| Compound | Space group | Case | Method | Remark | Result | experiment |
|---|---|---|---|---|---|---|
| lanthanum scandium selenide (LaScSe2) | P4/mmm | - | HSE06 hybrid DFT | - | bulk elastic modulus 78 GPa | - |
| B1 lead monoselenide | - | +1.8% shear strain between [001] and [110] | MN12-SX | - | calculated smallest valence-to-conduction band gap at the same k-point 1.123 eV | unstrained PbSe (rocksalt, Fm-3m): smallest direct gap = 0.29 eV (300 K) |
| Si7C | P-4m2 | -1.6% biaxial strain in the (110) plane | Tersoff (force field) | - | elastic strain energy 5.019 meV per atom; mean in-plane stress (negative in compression) -2.956 GPa | - |
| VCr2W3Pt6 | C2/m | - | DFT (PBEsol) | - | bulk elastic modulus 275 GPa | - |
| Ga2SbSe | R-3m | - | DFT (PBEsol) | - | theoretical density 6.543 g/cm³; mean nearest-neighbor separation 2.767 angstrom; a 3.880 angstrom; cell parameter along the c axis 19.87 angstrom; average distance from the Ga site to its 6 nearest neighbors 2.786 angstrom | - |
| magnesium zinc oxide (Mg2ZnO3) | Cmc21 | - | r2SCAN meta-GGA | - | average volume per atom 11.8 A^3/atom | - |
| BAl4As4Sb | I-4m2 | - | r2SCAN+SOC | - | average volume per atom 22.2 A^3/atom | - |
| FeCo2In4 | I4/mmm | - | LDA (VWN) | doubtful | density of states N(E) averaged over approximately EF ± 0.4 eV 0.801 states/eV per atom; spin polarization near the Fermi level -19.91 %; largest single-site spin moment (m_max) 1.689 μB | - |
| Li2ZnSnSTe3 | Cm | - | PET-OMat-S (machine-learned potential) | - | average volume per atom 28.9 A^3/atom | - |
| L10 NiFe | P4/mmm | +3.6% shear strain between [001] and [100] | HISS | - | magnetization M 2.05 μB per atom | unstrained Fe0.5Ni0.5 (alloy, Fm-3m): saturation moment per atom = 1.69 μB (experimental value quoted from Swartzendruber et al.) |
| Ta5VSe4 | Cmmm | - | vdW-DF-C09 | doubtful: it includes the strain energy of another functional's geometry | enthalpy of formation -0.48 eV atom⁻¹ | - |
| La3As2S | Immm | - | SevenNet-0 (machine-learned potential) | - | average volume per atom 28.1 A^3/atom | - |
| Ti4CN2 | I-4m2 | - | PET-MAD-S 1.6 (machine-learned potential) | - | modulus of rigidity (Hill average) 142.5 GPa; E_Hill 346.8 GPa; stiffness matrix element C11 418.3 GPa; stiffness matrix element C12 91.68 GPa; stiffness matrix element C13 99.74 GPa; stiffness matrix element C33 418.9 GPa | - |
| silver strontium iodide (Ag2SrI4) | C2/m | - | PET-OMat-S+D3(BJ) (machine-learned potential) | - | average volume per atom 37.3 A^3/atom | - |
| intermetallic NiCo3 | Pm-3m | - | PET-OMat-S (machine-learned potential) | - | enthalpy of formation 0.00 eV atom⁻¹ | - |
| D019 Fe3Ga | P63/mmc | -1.6% biaxial strain in the (10-10) plane | DFT (PBEsol) | - | frequency of the lowest Γ-point optical mode (negative values denote imaginary frequencies) 133.8 cm-1 | - |
| zirconium lead oxide (ZrPbO4) | Cmmm | - | vdW-DF-cx | - | enthalpy of formation -2.22 eV atom⁻¹ | - |
| ZrNbSi2As2 | P4mm | - | r2SCAN+SOC | - | average volume per atom 17.1 A^3/atom | - |
| Ge3Sn5 | R3m | - | DFT-LDA | - | average volume per atom 29.8 A^3/atom | - |
| intermetallic MoIn4 | Im-3m | - | WC | - | average volume per atom 25.5 A^3/atom | - |
| BaNiF6 | R-3m | +1% uniaxial strain along [1-100] | optB88-vdW | - | average volume per atom 13.7 A^3/atom | - |
| intermetallic Y2AgGa | Amm2 | - | HSE03 | without LO-TO splitting | highest optical phonon frequency at Γ 180 cm-1 | - |
| YGe2TaO8 | I-4m2 | - | MACE-MPA-0 (machine-learned potential) | - | stiffness matrix element C44 71.56 GPa; Poisson's ratio (Hill) 0.321; longitudinal wave speed cL in a polycrystal 6.849 km/s; transverse wave speed cT in a polycrystalline solid 3.518 km/s; Debye temperature ΘD from the average sound velocity 508.1 K | - |
| GaIn4As3Bi2 | R3m | on the lattice of GaIn4As3Sb2 | r2SCAN meta-GGA | - | mean nearest-neighbor separation 2.616 angstrom; average distance from the Bi site to its 4 nearest neighbors 2.781 angstrom | - |
| AgCuCdSiSe4 | I-4 | +2.4% uniaxial strain along [110] | SevenNet-0 (machine-learned potential) | - | average volume per atom 24.9 A^3/atom | - |
| strontium calcium oxide (Sr2CaO3) | P-3m1 | +1% biaxial strain in the (0001) plane, other dimensions held | r2SCAN meta-GGA | without LO-TO splitting | highest optical phonon frequency at Γ 466 cm-1 | - |
| barium gold indium oxide (Ba2AuInO4) | P4/mmm | - | DFT (PBEsol) | - | CBM effective mass 0.28 m_e | - |
| V4Ge3Sn | R3m | - | r2SCAN meta-GGA | - | frequency of the lowest Γ-point optical mode (negative values denote imaginary frequencies) -28.10 cm-1 | - |
| Lu2S2Te | Immm | on the lattice of Sc2S2Te | LMBJ | - | calculated VBM–CBM gap 1.88 eV | - |
| barium ruthenium zinc nitride (Ba2RuZnN) | P4/mmm | - | MS0 | - | average volume per atom 25.2 A^3/atom | - |
| InB3P2Sb2 | C2 | - | MACE-MPA-0 (machine-learned potential) | - | enthalpy of formation 0.21 eV atom⁻¹ | - |
| Ba2N2F | C2/c | +1% biaxial strain in the (001) plane | DFT (PBEsol) | - | frequency of the lowest Γ-point optical mode (negative values denote imaginary frequencies) 62.38 cm-1 | - |